Computed values

φ-In₂Ag (+1.5% [110] uniaxial strain) was studied in HSEsol, where its computed band-gap energy equals 0.00 eV. When unstrained In2Ag (C16, I4/mcm) is measured, the band gap is 0 eV (a metal, no gap). AuAg4CuSn4 (Pm) (-1% biaxial strain in the (001) plane) was studied in r2SCAN, where its computed band-gap energy equals 0.00 eV. Within MS1, Nb3Ru5Co4 (Pmmm) is found to have a computed band-gap energy of 0.00 eV. Pb₂ZrCaO₆ (F-43m) was studied in HSE06, where its computed band-gap energy equals 4.18 eV. Ga₄LaCa (F-43m) (in the CaLaAl₄ lattice) was studied in r2SCAN, where its computed band-gap energy equals 0.00 eV. Within HSE06, Cu₄NiRh₅ (P3m1) is found to have a computed band-gap energy of 0.00 eV. Ni₅PdPtFe (P4/mmm) was studied in LDA, where its computed band-gap energy equals 0.00 eV. AlSe₂ (P-3m1) was studied in HSE06+D3(BJ), where its computed band-gap energy equals 0.00 eV. Within PBEsol+D3(BJ), ordered SnS₁.₅Se₀.₅ (P3m1) (biaxially strained by +3% in the (0001) plane) is found to have a computed band-gap energy of 0.68 eV. Within DD-RSH-CAM, ordered Sn₀.₅Si₂.₅N₄ (Pm) (shear strain of +4.5% between the [010] and [001] directions) (remark: doubtful: differences from other cells or methods may come from unequal k-meshes, smearings or other settings) is found to have a computed band-gap energy of 5.47 eV. Within HSE06, ordered Zr₀.₅Ti₀.₅O₂ (I4₁md) (at a pressure of 3 GPa) is found to have a computed band-gap energy of 3.96 eV. As measured, Zr0.5Ti0.5O2 (alloy, Pbcn) at ambient pressure has a band gap of 3.65 eV (diffuse reflectance at room temperature). Within HSE06, Ga₂AuPdZr₂ (P3m1) (P3m1 site ordering, fraction of unlike pairs = 25%) is found to have a computed band-gap energy of 0.00 eV. Within r2SCAN, Co2AgNi2Al5 (Amm2) is found to have a computed band-gap energy of 0.00 eV. Within HSE06, Al₂Ir₃Mn (P-3m1) is found to have a computed band-gap energy of 0.00 eV. Ir₆Y₂B (Fm-3m) (biaxially strained by +1% in the (001) plane) was studied in HSE06, where its computed band-gap energy equals 0.00 eV. SrCF (C2/m) was studied in HSEsol, where its computed band-gap energy equals 4.90 eV.